DFT results

Crystal & Symmetry & experiment & Functional & Calculated band gap E$_g$ [eV] \\
\hline
Y3O4F & R-3m & - & HSE06 & 5.9 \\
SrTa$_{19}$Ru$_{10}$ & #123 & - & r2SCAN & 0.0 \\
EuPd$_{15}$Se$_{32}$ & #1 & - & HSE06 & 0.6 \\
Hg2Au2O7 & Fd-3m & - & r2SCAN & 0.3 \\
KLiBaSrH$_6$ & #216 & - & DD-RSH-CAM with spin-orbit coupling & 4.3 \\
CaY2HfSe6 & C2/m & - & G0W0 with spin-orbit coupling & 2.5 \\
LiLa2CuO2Se2 & P4/nmm & - & HSE06 & 2.7 \\
Ta$_3$Co$_2$Ir$_9$Cd$_4$ & #65 & - & r2SCAN & 0.0 \\
Zn26SnTe27 & P3m1 & - & HSE06 & 2.0 \\
kesterite copper cadmium germanium sulfide & #82 & Cu2CdGeS4 (orthorhombic, Pmn21): band gap 2.05 eV & HSE06 with spin-orbit coupling & 1.7 \\
Cu$_2$CdSiS$_4$ & #31 & band gap 2.52 eV (powder, UV/Vis/NIR diffuse reflectance) & HSE06 & 2.4 \\
MgAl4SiAs6 & I-42d & - & HSE06 & 2.0 \\